ZnSiO3 ilmenite / HSE06 / computed band gap: 5.9 eV
half-Heusler NiYSb, -1.2% (001) biaxial strain / PET-MAD-S 1.6+D3(BJ) (machine-learned potential) (remark: doubtful) / isotropic average of the lattice thermal conductivity tensor at room temperature: 8.634 W/mK / lattice contribution to the thermal conductivity normal to the c axis at room temperature: 8.862 W/mK / c-axis component of the lattice thermal conductivity tensor at room temperature: 8.178 W/mK / directionally averaged lattice thermal conductivity at room temperature without isotope scattering: 8.843 W/mK; vs experiment: unstrained NiYSb (F-43m): thermal conductivity 2.3 W/(m K) (300 K, lattice part)